First-principles data

With PBE+U, we obtain for CoIO4 (Pnma, No. 62) a volume of 14 Å³/atom.
Calculations on PbSSnTe (P4/mmm, No. 123) (under 3 GPa) with PET-OMat-S (machine-learned potential) yield a volume of 29 Å³/atom.
Calculations on Al3O6Y (C2/m, No. 12) ((001) plane strained biaxially by -0.75%) with MACE-MPA-0 (machine-learned potential) yield a volume of 12 Å³/atom.
With DFT-PBEsol, we obtain for SrLaAlO4 (I4mm) a volume of 12 Å³/atom.
With DFT-PBEsol, we obtain for GaInO3 (Cm, No. 8) ((010) plane strained biaxially by -2.4%) a volume of 12 Å³/atom. Measurements on unstrained GaInO3 (P63/mmc) find a volume of 11.42 Å³/atom (diffraction).
Calculations on PbSn (P63/mmc, No. 194) with DFT-PBE yield a volume of 33 Å³/atom.
Calculations on GeSnO4 (P21) with SevenNet-0 (machine-learned potential) yield a volume of 19 Å³/atom.
With optB88-vdW, we obtain for CoPtSi (P63/mmc, No. 194) a volume of 13 Å³/atom.
With Tersoff (force field), we obtain for GeSi (P3m1, No. 156) (ε_[0001] = +0.75%, uniaxial) a volume of 21 Å³/atom.
With DFT-PBEsol, we obtain for AlAsGa3P3 (R3m, No. 160) a volume of 21 Å³/atom.
Calculations on AlNaTe2 (I4/mcm, No. 140) (ε_[100] = +3%, uniaxial) with PET-OMAD-S (machine-learned potential) yield a volume of 28 Å³/atom.
With DFT-PBE, we obtain for Na4AgCl5 (Immm) (-0.5% uniaxial strain along [010]) a volume of 23 Å³/atom.
With DFT-PBEsol, we obtain for Y-123 (Ba2Cu3O7Y) ((010) plane strained biaxially by -4.5%) a volume of 12 Å³/atom. In experiments on unstrained Ba2Cu3O7Y (Pmmm), the volume is 13.30 Å³/atom (diffraction).
With DFT-PBE, we obtain for As2BaCuIr (I-4m2, No. 119) a volume of 22 Å³/atom.
With DFT-PBEsol, we obtain for CuLiO (C2/c, No. 15) (under 2.5 GPa) a volume of 11 Å³/atom. Measurements on CuLiO (I4/mmm) at ambient pressure find a volume of 11.50 Å³/atom (diffraction).
Calculations on Cd4Hg2S5Se (P3m1, No. 156) with Stillinger-Weber (force field) yield a volume of 25 Å³/atom.